Simulation summary

formula & space group & system & functional & remark & result & lab value \\
\hline
rhombohedral magnesium nitride Mg$_{3}$N$_{2}$ & R$\bar{3}$c & - & HSE06 & - & computed direct gap E$_{g}$,dir 2.352 eV & Mg3N2 (Ia-3): band gap 2.8 eV \\
rhombohedral Bi$_{2}$GeSe$_{4}$ & R$\bar{3}$m & pressure: 1.5 GPa & HSE06 & - & computed direct gap E$_{g}$,dir 0.679 eV & - \\
Cd2GeSe4 & I-42m & +1.6% biaxial strain in the (001) plane & CAM-B3LYP+SOC & - & computed direct gap E$_{g}$,dir 4.594 eV & - \\
trigonal Ba-Sr-Bi compound BaSr$_{2}$Bi$_{2}$ & P$\bar{3}$m1 & at the lattice parameters of BaSr$_{2}$Sb$_{2}$ & LDA+SOC & doubtful: the gap is so narrow that the bands may be crossed or inverted & computed direct gap E$_{g}$,dir 0.387 eV & - \\
rhombohedral Ba$_{3}$P$_{2}$Se$_{8}$ & R$\bar{3}$m & - & PBEsol & - & computed direct gap E$_{g}$,dir 0.247 eV & - \\
wurtzite CdTe & - & +3% biaxial (11$\bar{2}$0) strain at constant perpendicular cell length & HSE06 & - & computed direct gap E$_{g}$,dir 1.246 eV; E(ε) − E(0) 16.74 meV per atom; mean in-plane stress (negative in compression) 2.373 GPa & CdTe (P63mc): band gap 1.47 eV (film, UV-Vis absorption) \\
Ga4AlSb5 & R3m & - & PBEsol & - & computed direct gap E$_{g}$,dir 0.147 eV & Al0.2Ga0.8Sb (alloy, F-43m): band gap 0.94 eV (300 K, cast ingot, p-type 8.6e17 to 2.8e18 cm-3, optical) \\
Sr2SeS2 & C2/m & on the lattice of Ba2SeS2 & M06-2X & - & computed direct gap E$_{g}$,dir 4.489 eV & - \\
Zn3Se2Te & Imm2 & -3% biaxial strain in the (001) plane & HSE06 & - & computed direct gap E$_{g}$,dir 2.031 eV & - \\
tetragonal indium tantalum oxide InTaO$_{4}$ & I4$_{1}$md & - & HSE06 & - & computed direct gap E$_{g}$,dir 4.363 eV & - \\
MgPbS2 & C2/m & - & GW (G0W0@r2SCAN) & - & computed direct gap E$_{g}$,dir 2.508 eV & - \\
trigonal ordered AlTlS$_{0.5}$Se$_{1.5}$ & P3m1 & - & HSEsol & doubtful: the gap is so narrow that the bands may be crossed or inverted & computed direct gap E$_{g}$,dir 1.936 eV & - \\
NaC & Immm & - & PBE0 & - & computed direct gap E$_{g}$,dir 5.560 eV & - \\
rhombohedral scandium rhodium hydride ScRhH$_{6}$ & R$\bar{3}$m & - & HSE06 & - & computed direct gap E$_{g}$,dir 1.359 eV & - \\
tungsten titanium molybdenum sulfide WTiMo2S8 & P-6m2, no. 187 & - & GFN1-xTB (tight binding) & doubtful: it relaxed to a cell whose proportions differ from the given one's by over 8% & computed direct gap E$_{g}$,dir 0.492 eV & - \\
rhombohedral In$_{3}$O$_{7}$P & R3m & - & LDA & - & computed direct gap E$_{g}$,dir 2.007 eV & - \\
hexagonal magnesium molybdenum nitride MgMoN$_{2}$ & P6$_{3}$/mmc & +1% strain applied along the [0001] axis & r2SCAN & - & computed direct gap E$_{g}$,dir 1.830 eV & - \\
trigonal zirconium palladium oxide ZrPd$_{2}$O$_{6}$ & P$\bar{3}$1m & +1% strain applied along the [1$\bar{1}$00] axis & HSE06 & - & computed direct gap E$_{g}$,dir 2.707 eV & - \\
rhombohedral ordered Mg$_{0.5}$Zn$_{0.5}$S$_{0.75}$Te$_{0.25}$ & R3m & biaxial ε$_{∥}$ = +1.5%, (0001) plane & BLYP & - & computed direct gap E$_{g}$,dir 0.445 eV & - \\
orthorhombic Al$_{2}$BN$_{2}$P & Imm2 & at the lattice parameters of Ga$_{2}$BN$_{2}$P & HSE12s & - & computed direct gap E$_{g}$,dir 2.380 eV & - \\
orthorhombic InSbTe$_{3}$ & Cmc2$_{1}$ & - & r2SCAN+D3(BJ)-ATM & - & computed direct gap E$_{g}$,dir 0.954 eV & - \\
orthorhombic Ge$_{2}$N$_{4}$Si & Imma & - & HSE06 & - & computed direct gap E$_{g}$,dir 3.718 eV & - \\
rhombohedral Cd$_{4}$S$_{6}$SeZn$_{3}$ & R3m & pressure: 2 GPa & r2SCAN & - & computed direct gap E$_{g}$,dir 1.263 eV & - \\
α-AgGaO2 & R-3m & +2.25% shear strain between [1-100] and [11-20] & PBEsol & - & computed direct gap E$_{g}$,dir 1.798 eV & unstrained AgGaO2 (β, Pna21): band gap 2.1 eV \\